First-principles data

wurtz-stannite Ag2CdGeS4(110) slab, Cd-terminated, with S beneath
functional: r2SCAN meta-GGA
tensile surface stress averaged over directions: -0.2 N/m

intermetallic HfNi3(01-12) slab [R-3m], terminated by 2 Ni, with HfNi beneath and, on the other side, HfNi-terminated, with 2 Ni beneath
functional: r2SCAN meta-GGA
mean surface energy: 2.47 J/m²
mean tensile surface stress averaged over directions: 2.8 N/m

monoclinic GeP [C2/m], N on P's site, site 4i at 0.34 0 0.32, in the growth that favours it most
functional: r2SCAN+rVV10 with HSE06 band edges
formation energy with Fermi level in mid gap: 1.62 eV

CuP2Se [Pbca], N_{Se} defect, in the growth that favours it most
functional: r2SCAN+rVV10 with HSE06 band edges
formation energy with Fermi level at valence band top (charge 0): 2.83 eV
formation energy with Fermi level at valence band top (charge -1): 3.57 eV

zircon-type ZrSiO4, diffusion of interstitial C, 2- charge state
functional: CCSD(T) embedded in RPA+
remark: this method missed its lab check
migration barrier (along [1 0 0]): 1.44 eV

lanthanum palladium germanide (LaPd2Ge) [Pnma], (101) surface, La-terminated, with La and Ge beneath
functional: r2SCAN meta-GGA
tensile surface stress averaged over directions: 1.2 N/m

neodymium cadmium germanide (Nd2CdGe2) [P4/mbm], (110) surface, terminated by a half layer of Cd, with Nd beneath
functional: r2SCAN meta-GGA
surface energy: 1.14 J/m²

CsUVO6 [P21/c], (021) surface, ending in O (out of CsUV2O9) over CsUV2O8 (out of CsUV2O9) and O, from the bulk band edges
functional: HSE06 hybrid DFT
electron affinity: 3.71 eV

ordered In0.5Al0.5Sb [I-42d], Sb_{i} defect
functional: HSE06 hybrid DFT
remark: further charges may be stable
transition level above valence band (+3/+1): 0.18 eV
transition level below conduction band (+3/+1): 1.15 eV
transition level above valence band (+1/0): 0.47 eV
transition level below conduction band (+1/0): 0.85 eV
transition level above valence band (0/-1): 0.90 eV
transition level below conduction band (0/-1): 0.43 eV

strontium gallium nitride (Sr3GaN3) [P63/m], N_{Ga} defect
functional: r2SCAN with HSE06 band edges
zero phonon line (hole capture at charge 0): 1.11 eV
relaxation energy (hole capture at charge 0): 0.42 eV
mean phonon energy (hole capture at charge 0): 43 meV
lower bound on the Huang Rhys factor (hole capture at charge 0): 10.0
classical barrier to nonradiative capture (hole capture at charge 0): 0.28 eV
emission peak if radiative (hole capture at charge 0): 0.69 eV

Fe3PdN [Pm-3m], (111) surface, ending in half a plane of N over Fe3Pd
functional: r2SCAN meta-GGA
outer atoms move out from slab middle (N): -0.05 Å

InSbS [C2/m], V_{S} defect
functional: HSE06 hybrid DFT
remark: further charges may be stable
transition level above valence band (0/-2): 1.25 eV
transition level below conduction band (0/-2): 0.16 eV

ordered Mg0.5Cd0.5Te0.25Se0.75 [C2], V_{Mg} defect
functional: r2SCAN+rVV10 with HSE06 band edges
remark: further charges may be stable
unpaired electrons (charge +2): 0.00
unpaired electrons (charge -1): 1
unpaired electrons (charge -2): 0.00

intermetallic UNi4Sn(110) slab [F-43m], terminated by a half layer of Ni, with UNi2Sn beneath
functional: r2SCAN meta-GGA
work function: 4.22 eV

Sc3As2Te(0001) slab [P63/mmc], terminated by a half layer of Te, with Sc beneath
functional: r2SCAN meta-GGA
outer atoms move out from slab middle (Te): -0.02 Å

ordered GaSb0.5P0.5(101) slab [I-42d], Ga-terminated, with P beneath
functional: r2SCAN meta-GGA
work function: 4.99 eV

Ga3AlO6 [R-3], Al on Ga's site, site 6c at 0 0 0.07, in the growth that favours it most
functional: r2SCAN with HSE06 band edges
remark: Its formation energy is below zero at every Fermi level, so either the crystal takes up this defect in bulk, or a competing phase that would limit it isn't listed
formation energy with Fermi level at valence band top (charge 0): -0.16 eV

Y5In2Bi2 [Cmce], dilute Mn solute
functional: r2SCAN+rVV10
remark: it replaces In
heat of solution at saturation: 0.48 eV
change of volume: -6.1 Å³ per solute atom
solute moment: -3.9 μB

Sr3Se2S(10-11) slab [P-3m1], terminated by a half layer of S, with Sr beneath, from the bulk band edges
functional: HSE06 hybrid DFT
ionization potential: 5.40 eV

aluminium trifluoride (AlF3) [P4/mbm], (110) surface, terminated by 2 F (out of 3 F), with F (out of 3 F) and Al2F2 beneath, from the bulk band edges
functional: r2SCAN meta-GGA
electron affinity: 4.53 eV

manganese vanadium oxide (MnV5O12) [C2]
functional: r2SCAN meta-GGA
site moments (Mn): 3.92 μB

BaGaSnH [P3m1], interstitial Ba, in equilibrium with the phases into which the crystal would decompose
functional: r2SCAN with HSE06 band edges
remark: further charges may be stable
formation energy with Fermi level in mid gap: 5.09 eV

HfZr3O8 [P-1], neutral O vacancy, site 2i at 0.05 0.98 0.38, O-rich
functional: r2SCAN meta-GGA
unrelaxed formation energy: 6.62 eV
change of net moment: 0.0 μB

intermetallic ZrAu3(010) slab [Pmmn], terminated by a half layer of Au, with ZrAu beneath
functional: r2SCAN meta-GGA
work function: 4.59 eV

TeSe2(10-17) slab [R-3m], Se-terminated, with Te beneath
functional: r2SCAN+rVV10
surface energy: 0.33 J/m²

intermetallic Sc3RuZn2(101) slab [P4/mmm], ScZn-terminated, with ScRu beneath
functional: r2SCAN meta-GGA
tensile surface stress averaged over directions: 1.9 N/m

alpha-Al2O3 [R-3c], Y on Al's site next to Zn on Al's site
functional: HSE06 hybrid DFT
remark: another spin is within 0.1 eV
net spin moment (charge +2): 3 μB

intermetallic BaPtGa2(010) slab [Cmcm], Ba-terminated, with 2 Ga beneath
functional: r2SCAN meta-GGA
surface energy: 0.67 J/m²

barium metaniobate (BaNb2O6) [Pbam], H_{i} defect
functional: HSE06 hybrid DFT
transition level above valence band (+1/-1): 3.86 eV
transition level below conduction band (+1/-1): 0.22 eV

Sr2FeReO6 [I4/m]
functional: r2SCAN meta-GGA
magnetisation: 0.29 T
spin polarisation at Fermi level: -100 %
experiment: saturation moment per atom 0.323 μB (polycrystal, 4 K, extraction magnetometry at 30 T)

titanium aluminum nitride (Ti2AlN) [R-3m], (10-11) surface, Al-terminated, with Ti beneath
functional: r2SCAN meta-GGA
work function: 3.97 eV

hexagonal lanthanum sesquioxide, Al_{La}-V_{La}
functional: HSE06 hybrid DFT
remark: the host may rearrange around Al_La–v_La(0); Al_La–v_La can rearrange into a lower defect; the host may rearrange around v_La(0)
binding energy (positive if they attract) (Fermi level at the host's own trapped hole's level): 0.06 eV
binding energy (positive if they attract) (between neutral defects): 0.49 eV